[DFT-PBEsol] orthorhombic ordered Zr0.5Ti0.5Si (Pmn2_1), +1.6% equibiaxial strain in (010): theoretical E_gap = 0.00 eV
[DFT-PBEsol] InGaNAs (P3m1), +3% uniaxial strain along [0001], other dimensions held: theoretical E_gap = 0.00 eV
[DFT (LDA)] monoclinic Hf4 N7 Ti3 (C2/m): theoretical E_gap = 0.00 eV
[DFT-HSE06] tetragonal Ca1 Cd1 F4 (P4/mmm), +0.8% equibiaxial strain in (100): theoretical E_gap = 6.13 eV
[DFT-PBEsol] ScTlS2 (P63/mmc): theoretical E_gap = 0.76 eV; vs expt.: band gap 1.51 eV (optical)
[DFT-PBEsol] orthorhombic ordered Sn0.5Si0.5HfO4 (Imm2): theoretical E_gap = 2.49 eV
[DFT-r2SCAN] monoclinic ordered Mg0.5Zn0.5O (Cm), at a pressure of 2 GPa: theoretical E_gap = 2.54 eV; vs expt.: Mg0.5Zn0.5O (alloy, P63mc): band gap 4.5 eV (film)
[PBE+D3(BJ)] hexagonal S1 Se1 W1 (P-6m2), +1.6% equibiaxial strain in (0001) (remark: doubtful: the gap is so narrow that the bands may be crossed or inverted): theoretical E_gap = 0.02 eV; vs expt.: S1 Se1 W1 (P3m1): optical gap 1.84 eV (film, 1 layer, photoluminescence band centre)
[PBEsol+SOC] cubic Ge1 Ti1 (F-43m) (remark: doubtful: the gap is so narrow that the bands may be crossed or inverted): theoretical E_gap = 0.10 eV
[DFT-HSE06] ScAl3B2N6 (P3m1), at 16 GPa: theoretical E_gap = 3.70 eV
[DFT-r2SCAN] trigonal ordered PbSi0.5Ge1.5 (P3m1), at the lattice parameters of Sn2SiGe3: theoretical E_gap = 0.00 eV
[PBE+SOC] rhombohedral Cd1 Se2 Sn1 (R3m): theoretical E_gap = 0.63 eV
[HSE06@PBE] trigonal ordered Ga0.5Al0.5N (P3m1), -1.5% equibiaxial strain in (0001): theoretical E_gap = 3.78 eV
[DFT-PBEsol] trigonal ordered CdS0.75Se0.25 (P3m1): theoretical E_gap = 0.69 eV
[DFT-PBEsol] orthorhombic Co1 Ni2 Si6 (Immm), uniaxial [100] strain of +3%, laterally clamped: theoretical E_gap = 0.00 eV
[PBE+D3(BJ)] trigonal ordered W0.75Mo0.25Se1.5Te0.5 (P3m1), +0.75% equibiaxial strain in (0001): theoretical E_gap = 0.59 eV
[DFT-PBEsol] tetragonal In1 N5 Sc3 Y1 (I4mm) (remark: doubtful: the gap is so narrow that the bands may be crossed or inverted): theoretical E_gap = 0.09 eV
[DFT-PBE] monoclinic Bi2 Rb3 (C2/c): theoretical E_gap = 0.00 eV
[DFT-r2SCAN] hexagonal ordered InSe0.5S0.5 (P-6m2): theoretical E_gap = 0.83 eV
[GLLB-SC] InPS4 (I-4), -2% biaxial strain in the (001) plane: theoretical E_gap = 4.01 eV; vs expt.: unstrained InPS4 (I-4): band gap 3.44 eV
[DFT-HSE06] monoclinic Sc6 Se2 Te7 (C2/m): theoretical E_gap = 1.37 eV
[GW (G0W0@PBE)] cubic As4 Ge3 (P-43m) (remark: doubtful: the step to a band edge, which was taken from another method's bands, may not hold here): theoretical E_gap = 0.43 eV
[DFT-HSE06] tetragonal Ba3 O9 Ti1 Zr2 (P4/mmm): theoretical E_gap = 3.27 eV
[DFT-PBE] trigonal C3 Si2 Ti1 (P3m1): theoretical E_gap = 1.26 eV